DFT (PBEsol) run on cubic antiperovskite K3OI finished: lattice constant a = 5.268 Å, density = 2.955 g/cm³, mean distance to the nearest neighbour = 2.852 Å, shortest distance from I to its first shell of neighbours = 3.725 Å, longest distance from I to its first shell of neighbours = 3.725 Å; vs measured: a = 5.283 Å (diffraction structure determination)
DFT (PBEsol) run on gallium-I, +0.5% uniaxial strain along [100] (remark: doubtful: the k-mesh, or the interpolation on it, may be too coarse) finished: lattice constant a = 4.550 Å, lattice constant b = 7.573 Å, lattice constant c = 4.442 Å; vs measured: Ga (Cmce): a = 4.523, b = 7.661, c = 4.524 Å (diffraction, on the paper's own axes)
DFT (PBEsol) run on Zn2SeTe (P-4m2), +3% uniaxial strain along [001] finished: lattice constant a = 4.103 Å, lattice constant c = 6.017 Å, density = 5.530 g/cm³, mean distance to the nearest neighbour = 2.514 Å, shortest distance from Se to its first shell of neighbours = 2.482 Å, longest distance from Se to its first shell of neighbours = 2.482 Å
DFT (PBEsol) run on hexagonal tantalum diboride finished: lattice constant a = 3.088 Å, lattice constant c = 3.288 Å, density = 12.39 g/cm³, mean distance to the nearest neighbour = 1.997 Å; vs measured: a = 3.098, c = 3.227 Å (AlB2 type), density = 12.6 g/cm³ (AlB2 type, X-ray density)
r2SCAN meta-GGA run on ordered Ga0.5Al0.5As (R-3m) finished: lattice constant a = 3.758 Å, lattice constant c = 18.33 Å, density = 5.479 g/cm³, mean distance to the nearest neighbour = 2.640 Å
r2SCAN meta-GGA run on rhombohedral germanium telluride, -0.75% biaxial strain in the (0001) plane finished: lattice constant a = 4.155 Å, lattice constant c = 11.11 Å, density = 6.001 g/cm³, mean distance to the nearest neighbour = 2.805 Å, shortest distance from Ge to its first shell of neighbours = 2.805 Å, longest distance from Ge to its first shell of neighbours = 3.290 Å; vs measured: unstrained GeTe (R3m): density = 6.2 g/cm³ (approximate); unstrained GeTe (rhombohedrally distorted NaCl type, R3m): a = 4.19, c = 10.6 Å
DFT (PBEsol) run on rock-salt PbSe (Fm-3m) finished: lattice constant a = 6.106 Å, density = 8.351 g/cm³, mean distance to the nearest neighbour = 3.053 Å, mean distance from Pb to its 6 nearest neighbours = 3.053 Å; vs measured: a = 6.13 Å (powder X-ray diffraction), density = 8.26 g/cm³ (rock salt)
DFT (PBEsol) run on HfIr3 (Pm-3m) finished: lattice constant a = 3.923 Å, density = 20.76 g/cm³, mean distance to the nearest neighbour = 2.774 Å; vs measured: a = 3.933 Å
DFT (PBEsol) run on intermetallic LaCu2 (P6/mmm), at 5 GPa finished: lattice constant a = 4.225 Å, lattice constant c = 3.610 Å, density = 7.916 g/cm³, mean distance to the nearest neighbour = 2.638 Å, shortest distance from Cu to its first shell of neighbours = 2.439 Å, longest distance from Cu to its first shell of neighbours = 2.439 Å; vs measured: LaCu2 (P6/mmm) at ambient pressure: a = 4.346, c = 3.82 Å (300 K, powder X-ray diffraction)
r2SCAN meta-GGA run on Tl (thallium) (P63/mmc), at 0.5 GPa finished: lattice constant a = 3.549 Å, lattice constant c = 5.459 Å, density = 11.40 g/cm³, mean distance to the nearest neighbour = 3.413 Å, shortest distance from Tl to its first shell of neighbours = 3.413 Å, longest distance from Tl to its first shell of neighbours = 3.549 Å; vs measured: Tl (P63/mmc) at ambient pressure: density = 11.8 g/cm³ (298 K); Tl (hex, P63/mmc) at ambient pressure: a = 3.46 Å
DFT (PBEsol) run on zirconium platinum germanide (ZrPtGe) (F-43m) finished: lattice constant a = 6.128 Å, density = 10.36 g/cm³, mean distance to the nearest neighbour = 2.653 Å, shortest distance from Ge to its first shell of neighbours = 2.653 Å, longest distance from Ge to its first shell of neighbours = 2.653 Å
DFT (PBEsol) run on ordered Ga0.5Al0.5N (R-3m), +1.6% uniaxial strain along [0001] finished: lattice constant a = 2.919 Å, lattice constant c = 14.56 Å, density = 5.783 g/cm³, mean distance to the nearest neighbour = 2.062 Å, shortest distance from N to its first shell of neighbours = 2.047 Å, longest distance from N to its first shell of neighbours = 2.107 Å
DFT (PBEsol) run on rhombohedral Al4C3 (R-3m), +2.4% uniaxial strain along [0001] finished: lattice constant a = 3.328 Å, lattice constant c = 25.58 Å, density = 2.922 g/cm³, mean distance to the nearest neighbour = 1.984 Å, shortest distance from Al to its first shell of neighbours = 1.951 Å, longest distance from Al to its first shell of neighbours = 2.233 Å; vs measured: unstrained Al4C3 (D71, R-3m): a = 3.33, c = 24.94 Å; unstrained Al4C3 (R-3m): density = 2.99 g/cm³ (theoretical density)
DFT (PBEsol) run on NaI (sodium iodide) (Fm-3m) finished: lattice constant a = 6.392 Å, density = 3.811 g/cm³, mean distance to the nearest neighbour = 3.196 Å, shortest distance from Na to its first shell of neighbours = 3.196 Å, longest distance from Na to its first shell of neighbours = 3.196 Å; vs measured: a = 6.5 Å, density = 3.67 g/cm³ (nominal density)
r2SCAN meta-GGA run on tungsten aluminum nitride (WAlN2) (P3m1) finished: lattice constant a = 2.976 Å, lattice constant c = 5.768 Å, density = 8.962 g/cm³, mean distance to the nearest neighbour = 1.894 Å
DFT (PBEsol) run on 6H-silicon carbide, started as P63mc (form 1) finished: lattice constant a = 3.081 Å, lattice constant c = 15.12 Å, density = 3.216 g/cm³, mean distance to the nearest neighbour = 1.886 Å, shortest distance from Si to another atom = 1.885 Å; vs measured: a = 3.082, c = 15.118 Å (6H, 298 K), density = 3210 kg/m³ (6H, 300 K)
DFT (PBEsol) run on ZnO (zinc oxide), +0.75% biaxial strain in the (0001) plane finished: lattice constant a = 3.256 Å, lattice constant c = 5.175 Å, density = 5.690 g/cm³, mean distance to the nearest neighbour = 1.975 Å, shortest distance from Zn to its first shell of neighbours = 1.975 Å, longest distance from Zn to its first shell of neighbours = 1.982 Å; vs measured: unstrained ZnO (wurtzite, P63mc): a = 3.24, c = 5.19 Å (varistor ceramic main phase, small amount of Co dissolved), density = 5.67 g/cm³ (300 K)
DFT (PBEsol) run on GaSrGeH (P3m1), +2% biaxial strain in the (0001) plane finished: lattice constant a = 4.282 Å, lattice constant c = 4.796 Å, density = 5.037 g/cm³, mean distance to the nearest neighbour = 2.131 Å, shortest distance from Ga to its first shell of neighbours = 1.743 Å, longest distance from Ga to its first shell of neighbours = 1.743 Å
DFT (PBEsol) run on MAX-phase AlTi2N, +1.2% biaxial strain in the (0001) plane finished: lattice constant a = 3.000 Å, lattice constant c = 13.43 Å, density = 4.337 g/cm³, mean distance to the nearest neighbour = 2.258 Å, shortest distance from Al to its first shell of neighbours = 2.816 Å, longest distance from Al to its first shell of neighbours = 3.000 Å; vs measured: unstrained AlTi2N (H phase, P63/mmc): a = 2.991, c = 13.619 Å; unstrained AlTi2N (P63/mmc): density = 4.3 g/cm³
r2SCAN meta-GGA run on ZrRuNiSi2 (I-4m2) finished: lattice constant a = 3.817 Å, lattice constant c = 9.926 Å, density = 7.052 g/cm³, mean distance to the nearest neighbour = 2.442 Å
DFT (PBEsol) run on pyrite iron disulfide, at 10 GPa finished: lattice constant a = 5.242 Å, density = 5.531 g/cm³, mean distance to the nearest neighbour = 2.159 Å, shortest distance from Fe to its first shell of neighbours = 2.185 Å, longest distance from Fe to its first shell of neighbours = 2.185 Å, change in volume = -4.757 %; vs measured: FeS2 (pyrite, Pa-3) at ambient pressure: a = 5.4 Å (polycrystal, natural mineral in ore, XRD Rietveld refinement), density = 5.02 g/cm³
r2SCAN meta-GGA run on tetragonal CsO2 (I4/mmm) finished: lattice constant a = 4.369 Å, lattice constant c = 7.241 Å, density = 3.962 g/cm³, mean distance to the nearest neighbour = 1.871 Å; vs measured: a = 6.29 Å (CaC2 type, larger face-centred tetragonal cell), density = 3.77 g/cm³ (tetragonal, 298 K)
DFT (PBEsol) run on wurtzite zinc telluride finished: lattice constant a = 4.281 Å, lattice constant c = 7.046 Å, density = 5.732 g/cm³, mean distance to the nearest neighbour = 2.627 Å, shortest distance from Zn to another atom = 2.627 Å; vs measured: a = 4.27, c = 6.99 Å (diffraction); ZnTe (F-43m): density = 5.51 g/cm³ (300 K)
DFT (PBEsol) run on intermetallic NiCuAl (P3m1) finished: lattice constant a = 2.646 Å, lattice constant c = 5.954 Å, density = 6.865 g/cm³, mean distance to the nearest neighbour = 2.458 Å